Computed values

compound  symmetry  system  experimental value  method  remark  result
calcite-type InBO3  R-3c  -  -  PBEsol  -  theoretical smallest direct gap 3.349 eV
Hf2PdN  Cmcm  -  -  PBEsol  -  density of states within about 0.2 eV of the Fermi level 0.640 states/eV per atom; shear modulus (Hill average) 78.31 GPa; Young's modulus (Hill average) 208.1 GPa; Poisson's ratio (Hill average) 0.329; longitudinal speed of sound in a polycrystal 4.762 km/s; transverse speed of sound in a polycrystal 2.406 km/s
cesium indium chromium chloride Cs2InCrCl6  Fm-3m  on the lattice of Cs2InCrBr6  -  PBEsol  -  largest spin moment on one atom 2.804 μB
carbon dioxide  Pbcn  at 1 GPa  -  HSE06+D3  -  mean electron mass 0.71 m_e
Mg2SbAs3  Cmc2_1  -  -  r2SCAN  -  theoretical band gap 0.77 eV
AgGaSeSO8  C2/m  C2/m order with 100% unlike pairs  -  MACE-MPA-0+D3(BJ) (machine-learned potential)  -  energy of formation -1.25 eV/atom
cesium rubidium silver arsenide CsRb2Ag3As2  R-3m  -  -  LAK  -  theoretical smallest direct gap 1.773 eV
Sr2Ag2PSb  P-6m2  -  -  HSE06  doubtful: it includes the strain energy of another functional's geometry  energy of formation -0.81 eV/atom
Ge7Si  P-4m2  -  -  Tersoff (force field)  without LO-TO splitting  top optical phonon 433 cm-1
intermetallic Ni2PdIn2  P3m1  -  -  LDA  doubtful: it includes the strain energy of another functional's geometry  energy of formation -0.22 eV/atom
intermetallic Ni3Cd  I4/mmm  -  -  LDA  doubtful: it includes the strain energy of another functional's geometry  energy of formation 0.11 eV/atom
Ni2In-type strontium hydride  -  -  SrH2 (Pnma): formation enthalpy = -180.3 kJ/mol (298 K, standard enthalpy quoted from the National Bureau of Standards tables)  AM05  -  energy of formation -0.61 eV/atom
intermetallic CoNiPt2  P-1  -  -  PBEsol  -  lattice constant a 4.608 Å; lattice constant b 5.220 Å; lattice constant c 5.231 Å; density 16.32 g/cm³; mean distance to the nearest neighbour 2.544 Å
manganese iron cobalt carbide Mn2FeCoC4  I-4  -1.2% uniaxial strain along [001]  -  PBEsol  -  density of states within about 0.2 eV of the Fermi level 0.435 states/eV per atom; spin polarisation near the Fermi level -89.71 %; largest spin moment on one atom 0.650 μB; energy relative to the unstrained cell 0.776 meV/atom; uniaxial stress, positive in tension -2.000 GPa
barium titanium telluride BaTiTe3  P3m1  -  -  LAK  -  volume 35.5 Å³/atom
Sc4CuAuAg6  I4mm  -  -  r2SCAN  -  bulk modulus 104 GPa